Computed values

- TlPbGeO3F [P-6m2, No. 187]: GW (G0W0@r2SCAN) calculated direct band gap 4.364 eV
- TiRuPt2Si5 [P3m1, No. 156]: LDA electronic DOS in a window of about ±0.2 eV centered on the Fermi energy 0.368 states/eV per atom
- LaY4Cd5 [P4/mmm]: HSE06 electronic DOS in a window of about ±0.2 eV centered on the Fermi energy 0.626 states/eV per atom
- palladium diselenide (PdSe2) [P63/mmc, No. 194]: HSE12 calculated Eg 0.00 eV [lab value: PdSe2 (layered pentagonal, Pbca): band gap 0.49 eV (300 K, photoconductor spectral response)]
- NpAsTe [P4/nmm]: r2SCAN volume 25.8 Å3/atom
- Ti2AuNiCu2In2 [P-4m2], on the lattice of Zr2AuNiCu2In2: r2SCAN electronic DOS in a window of about ±0.2 eV centered on the Fermi energy 0.345 states/eV per atom
- Ca3MgC4N8 [R-3m]: r2SCAN compression modulus 81 GPa
- SnPtNi6 [P4/mmm, No. 123]: rSCAN (remark: doubtful: it includes the strain energy of another functional's geometry) E_f -0.10 eV per atom
- Ru9Pt [P-6m2, No. 187]: GFN1-xTB (tight binding) (remark: without LO-TO splitting) highest Γ-point phonon frequency 230 cm⁻¹
- Zn2CdPb4STe6 [Cm, No. 8]: PBEsol volume 30.3 Å3/atom
- ZnAl4As4S [R3m]: PBEsol (remark: doubtful) conduction-band effective mass 0.16 m_0
- NaLaAg2Cl6 [R3, No. 146], under 6 GPa pressure: HSE06 volume 23.4 Å3/atom